At the HSE06 level, Si substituting for In in In2Al2AsSb3 (space group C2) (1 in 8) shows a calculated largest spacing between adjacent energy levels near the Fermi level of 0.711 eV and a calculated E$_{gap}$ (HOMO-LUMO) of 0.000 eV.
According to PBEsol, a neutral Se-on-Pb antisite (site 4 of 4) in Pb7S4Se3 (space group C2/m) (42-atom cell) has a calculated largest spacing between adjacent energy levels near the Fermi level of 0.238 eV and a calculated E$_{gap}$ (HOMO-LUMO) of 0.238 eV.
According to TASK, Y substituting for Mg in MgAl2O4 spinel (space group Fd-3m) (1 in 8) has a calculated largest spacing between adjacent energy levels near the Fermi level of 7.360 eV and a calculated E$_{gap}$ (HOMO-LUMO) of 0.000 eV.
At the HSE06+D3(BJ) level, a neutral Vac$_{B}$ center in HgB$_{2}$C$_{8}$N$_{8}$ (space group P$\bar{3}$m1) (supercell size: 38 atoms) shows a calculated largest spacing between adjacent energy levels near the Fermi level of 2.302 eV, a net spin magnetisation per cell of 1 μ_B and a highest spin moment of any atom of 0.622 μ_B.
According to HSE06, a Sn$_{In}$ center in ZnInNO (space group Pmc2$_{1}$) (1-in-8 replacement) has a calculated largest spacing between adjacent energy levels near the Fermi level of 0.819 eV and a calculated E$_{gap}$ (HOMO-LUMO) of 0.000 eV.
At the HSE06 level, a Si$_{Al}$ center (site 1 of 3) in GaAl$_{2}$Sb$_{3}$ (space group P2) (1-in-8 replacement) shows a calculated largest spacing between adjacent energy levels near the Fermi level of 0.851 eV and a calculated E$_{gap}$ (HOMO-LUMO) of 0.000 eV.
According to MS-B86bl, a neutral Vac$_{Cl}$ center in Cs$_{2}$TeCl$_{4}$Br$_{2}$ (space group I4/mmm) (supercell size: 36 atoms) (remark: doubtful) has a calculated largest spacing between adjacent energy levels near the Fermi level of 0.837 eV.
At the WC level, an As$_{S}$ center in BiGaO$_{2}$S (space group P4mm) (1-in-6 replacement) shows a calculated largest spacing between adjacent energy levels near the Fermi level of 0.489 eV and a calculated E$_{gap}$ (HOMO-LUMO) of 0.000 eV.
At the r²SCAN+D3(BJ) level, InGa4Al3N8 (space group Pm) shows a calculated largest spacing between adjacent energy levels near the Fermi level of 2.428 eV and a calculated E$_{gap}$ (HOMO-LUMO) of 2.428 eV.
At the HSE06 level, a neutral Cd$_{i}$ center in ordered CdSe$_{0.2}$Te$_{0.8}$ (space group I$\bar{4}$m2) (supercell size: 30 atoms) (remark: doubtful) shows a calculated largest spacing between adjacent energy levels near the Fermi level of 0.352 eV. Experiment gives undoped CdSe0.2Te0.8 (alloy, F-43m) a band gap of 1.43 eV (photoluminescence).
According to DD-RSH-CAM, a neutral Vac$_{O}$ center (site 1 of 4) in CdSnGe$_{2}$O$_{7}$ (space group Imma) (supercell size: 44 atoms) has a calculated largest spacing between adjacent energy levels near the Fermi level of 2.392 eV and a calculated E$_{gap}$ (HOMO-LUMO) of 2.392 eV.
According to HSE06, a Si$_{Al}$ center (next to 1 As, 1 Ga and 2 P) in Ga$_{5}$Al$_{3}$P$_{5}$As$_{3}$ (space group P1) (1-in-6 replacement) has a calculated largest spacing between adjacent energy levels near the Fermi level of 1.000 eV and a calculated E$_{gap}$ (HOMO-LUMO) of 0.000 eV.
According to r²SCAN, a Br$_{O}$ center in 3R-AgAlO$_{2}$ (1-in-14 replacement) has a calculated largest spacing between adjacent energy levels near the Fermi level of 1.346 eV and a calculated E$_{gap}$ (HOMO-LUMO) of 0.000 eV. Measurements on undoped AgAlO2 (3-layer polytype, R-3m) find a band gap of 3.2 eV (powder, diffuse reflectance).
At the HSE06 level, a neutral Hg$_{Cd}$ center (next to 4 Te) in Cd$_{2}$HgSeTe$_{2}$ (space group P3m1) (supercell size: 36 atoms) shows a calculated largest spacing between adjacent energy levels near the Fermi level of 0.459 eV and a calculated E$_{gap}$ (HOMO-LUMO) of 0.459 eV.
According to DD-r²SCANH, a Lu$_{Ag}$ center in monoclinic Ag$_{2}$CO$_{3}$ (1-in-12 replacement) has a calculated largest spacing between adjacent energy levels near the Fermi level of 2.096 eV and a calculated E$_{gap}$ (HOMO-LUMO) of 2.096 eV. Experimentally, undoped Ag2CO3 (monoclinic, P21/m) has a band gap of 2.5 eV.
According to HSE06, a free-standing 2D crystal of CaI$_{2}$ has a calculated largest spacing between adjacent energy levels near the Fermi level of 5.084 eV and a calculated E$_{gap}$ (HOMO-LUMO) of 5.084 eV.